Simulation summary

PBEsol+DMFT predicts that Nb substituting for Zr in Zr2V3Mn (R-3m) (1 in 8) has a largest lasting moment of a d shell in the paramagnet of 0.287 μB and a largest instantaneous moment of a d shell of 2.012 μB.

r²SCAN gives rhombohedral La2CoMnO6 (R-3) a density of states within about 0.2 eV of the Fermi level of 0.442 states/eV per atom, a spin polarisation near the Fermi level of -100 % and a largest spin moment on one atom of 2.753 μB.

PBEsol gives monoclinic SrAgVTe3 (P2_1/m) a shortest distance between two atoms of 2.724 Å.

PBEsol gives trigonal Co2AlSi2 (P-3m1) a density of states within about 0.4 eV of the Fermi level of 0.335 states/eV per atom.

PET-OMat-S (machine-learned potential) predicts that the (11-20) rhombohedral Hf2ZrNbN3 surface (R3m) (6.3 Å film) has a surface energy of 1.87 J/m2.

PBEsol predicts that the (100) tetragonal MgLa2SiO6 surface (I4/m) (5.4 Å film) has an electron affinity of 2.09 eV.

r²SCAN gives a chromium dopant on a calcium site in cubic CaF2 (Fm-3m) (1 in 8) a net spin moment of the cell of 4 μB and a largest spin moment on one atom of 3.444 μB.

MACE-MPA-0 (machine-learned potential) predicts that monoclinic Sc2VFeO6 (P2_1/c) has a shear modulus (Hill average) of 60.82 GPa, a Young's modulus (Hill average) of 161.1 GPa, a highest zone-centre vibration of the computed cell of 525.9 cm⁻¹, an energy of mixing from ScVO3 and ScFeO3 in the Pnma structure of -13.89 meV/atom, a Poisson's ratio (Hill average) of 0.325 and a longitudinal speed of sound in a polycrystal of 7.210 km/s.

HSEsol gives the (110) orthorhombic SnGe2Se2Te surface (Cmc2_1) (11.4 Å film) an electron affinity of 3.56 eV.

HSE06 predicts that orthorhombic Sr2SnO4 (Cmce) has a calculated smallest direct gap of 4.813 eV. Measurements on Sr2SnO4 (Cmce) find an optical gap of 4.6 eV (roughly, at an unstated temperature, by optical absorption).

HSE06 gives the neutral hydrogen interstitial in cubic MnPd7 (Fm-3m) (32-atom cell) (remark: not the ground state) a density of states within about 0.4 eV of the Fermi level of 0.502 states/eV per atom, a spin polarisation near the Fermi level of -60.45 %, a net spin moment of the cell of 27.4 μB and a largest spin moment on one atom of 4.467 μB.

r2SCAN+rVV10 gives a chlorine dopant on a tellurium site (site 1 of 2) in hexagonal W3Se2Te4 (P-6m2) (1 in 16) a calculated widest gap near the Fermi level of 0.252 eV and a calculated gap between filled and empty levels of 0.000 eV.

LDA predicts that the (101) surface of PdIn4 (P4/nbm) (4.3 Å film) (remark: doubtful: it includes the strain energy of another functional's geometry) has a surface energy of 0.77 J/m2.

HSE06 predicts that tetragonal PdTeI (P4_2/mmc) (remark: doubtful: it includes the strain energy of another functional's geometry) has a formation energy of -0.47 eV/atom.

EAM (force field) predicts that triclinic Fe4PdNi7 (P-1) has a volume of 11.5 Å³/atom.

r²SCAN predicts that trigonal ZnBi2O6 (P-31m) has a volume of 12.8 Å³/atom.